Computed values

r2SCAN meta-GGA predicts that In$_5$P$_3$Sb$_2$ (Cm) has a mean bond length at the In site for 4-fold coordination of 2.672 Å.
B3LYP predicts that SiGe$_3$N$_4$O$_2$ (P1) (remark: doubtful: it includes the strain energy of another functional's geometry) has a mixing energy relative to Si$_2$N$_2$O and Ge$_2$N$_2$O in the Cmc21 structure of 2.394 meV/atom.
r2SCAN meta-GGA predicts that Pb$_2$SSe (P4/nmm) has a cell volume per atom of 28.1 Å³/atom.
MACE-MPA-0+D3(BJ) (machine-learned potential) predicts that SnPt$_2$S$_3$Se$_3$ (Cm) has a bulk modulus K of 51 GPa.
DFT (PBEsol) gives Ba6N2AsP (Fm-3m) a Hill shear modulus of 27.58 GPa, a Hill-averaged Young's modulus of 68.28 GPa, an ω$_{max}$(Γ) of the simulation cell of 370.8 cm^-1, a ν$_{VRH}$ of 0.238, a longitudinal wave speed c$_L$ in a polycrystal of 3.905 km s⁻¹ and a S-wave velocity of the polycrystalline material of 2.290 km s⁻¹.
HSE06@PBE gives the (11$\bar{2}$0) facet of GaAlP$_2$ (P3m1) (slab thickness = 9.6 Å) a CBM depth below vacuum of 3.66 eV.
DFT (PBE) predicts that the (001) facet of LaAsO$_3$ (P2$_1$/m) (slab thickness = 6.1 Å) has a calculated electronic band gap of 3.07 eV.
LAK predicts that O substituting for N (site 2 of 4) in In3GaN4 (P3m1) (1 in 16) has a calculated largest E$_g$ near the Fermi energy of 0.382 eV and a calculated gap between the highest occupied and lowest unoccupied levels of 0.000 eV.
r2SCAN meta-GGA predicts that a (001) surface slab of SrS (ca. 9 Å thick, outermost strontium exchanged for barium) has a CBM depth below vacuum of 1.37 eV.
DFT (PBE) gives a V$_\text{Ge}^{0}$ center in Heusler MnCo$_2$Ge (32-atom supercell) a DOS near E$_F$ (about ±0.4 eV) of 0.531 states/eV per atom, a total spin magnetic moment of the cell of 36.22 μ_B and a maximum local spin moment of 2.905 μ_B.
SevenNet-l3i5 (machine-learned potential) gives an Ag$_\text{Zn}$ center in CdZnTe$_2$ (R3m) (substitution level 1/7) a substitutional energy of 0.72 eV.
DFT-LDA predicts that WAu$_3$ (Fm$\bar{3}$m) (remark: doubtful) has a DOS near E$_F$ (about ±0.4 eV) of 0.866 states/eV per atom.
DFT (PBE) gives the (100) facet of NbAs (I4$_1$md) (slab thickness = 5.2 Å) (remark: doubtful: the cell's symmetry or starting geometry may have kept it from a lower structure) a specific surface energy of 2.28 J/m2.
DFT (PBEsol) predicts that the (11-20) surface of PbSiC2 (R3m) (3.4 Å film) has an ionization energy of 4.80 eV.
DFT (PBEsol) gives a nanosheet of PbSnBr$_4$ a CBM depth below vacuum of 4.27 eV.
r2SCAN meta-GGA gives a nanosheet of InGa$_3$Te$_2$SeS a calculated electronic band gap of 1.59 eV.
MACE-MPA-0 (machine-learned potential) predicts that GaB$_3$P$_4$ (P$\bar{4}$3m) has a bulk modulus K of 121 GPa.
r2SCAN+D3(BJ) predicts that HfZrTa2Se8 (P2/m) has a DOS near E$_F$ (about ±0.4 eV) of 0.381 states/eV per atom.
As measured, Ni3Sn4 (C2/m) has a volume of 17.86 Å³/atom (diffraction). DFT (PBE) gives Ni$_3$Sn$_4$ (C2/m) a cell volume per atom of 18.2 Å³/atom.
DFT (PBE) gives NbMoN$_2$ (Imm2) (remark: doubtful: it includes the strain energy of another functional's geometry) an E$_{form}$ of -0.78 eV/atom.
DFT-LDA predicts that the (110) surface of CoFe (Pm-3m) (8.0 Å film) has a net magnetic moment μ of 2.19 μB/atom.
LAK gives the (010) facet of Mg$_5$ZnO$_6$ (Cmmm) (slab thickness = 12.7 Å) an ionization energy of 4.59 eV.
HSE03 predicts that a neutral Se vacancy (site 2 of 3) in a sheet of Bi2Sb2Se3Te3 (20-atom cell) has a calculated largest E$_g$ near the Fermi energy of 0.571 eV and a calculated gap between the highest occupied and lowest unoccupied levels of 0.571 eV.
r2SCAN+rVV10 predicts that a V$_\text{Bi}^{0}$ center in BiCu (P6$_3$/mmc) (supercell of 32 atoms, under bismuth-rich conditions) (remark: doubtful) has an E$_f$ of 1.16 eV.
HSE06@PBE gives a nanosheet of WSSe (R3m) (3L) (remark: doubtful) an ionization energy of 3.95 eV.
r2SCAN meta-GGA predicts that the (110) facet of AlN (F$\bar{4}$3m) (slab thickness = 7.8 Å) has a specific surface energy of 2.55 J/m2.
PBE+D3(BJ) predicts that a V$_\text{Se}^{0}$ center in Al$_4$SeS$_3$ (P3m1) (32-atom supercell, referenced to the pure elements) has an E$_f$ of 2.87 eV.
PBE+D3(BJ) gives a Sb$_\text{S}^{0}$ center (site 2 of 3) in Bi$_2$Sb$_2$S$_3$Se$_3$ (Cm) (30-atom supercell, referenced to the pure elements) an E$_f$ of 1.08 eV.
HSE06 hybrid DFT predicts that a V$_\text{Ge}^{0}$ center (site 6 of 15) in Ge$_{15}$Si (P3m1) (48-atom supercell) (remark: doubtful: the moment doesn't fit the electron count, so bands are partly filled on this k-mesh) has a total spin magnetic moment of the cell of 0.995 μ_B and a maximum local spin moment of 0.061 μ_B.
optB88-vdW gives CoPtNi (Imm2) a DOS near E$_F$ (about ±0.2 eV) of 0.948 states/eV per atom, an avg. Fermi velocity v$_F$ of 3.202 10⁵ m/s, a spin polarization around the Fermi energy of -60.88 % and a maximum local spin moment of 1.765 μ_B.
DFT (PBEsol) gives a Ge$_\text{In}$ center in HgIn$_2$S$_4$ (I4$_1$/amd) (substitution level 1/8) a cell length a of 7.666 Å, a lattice parameter c of 10.84 Å, an average bond length at the dopant site (6 nearest neighbors) of 2.527 Å and a change in average atomic volume of -0.892 %.
DFT (PBE) predicts that a nanosheet of Hf$_2$SnS$_3$Se$_3$ (Cm) (2L) has a direction-averaged hole mass m$_h$ (harmonic mean) of 0.226 m_e.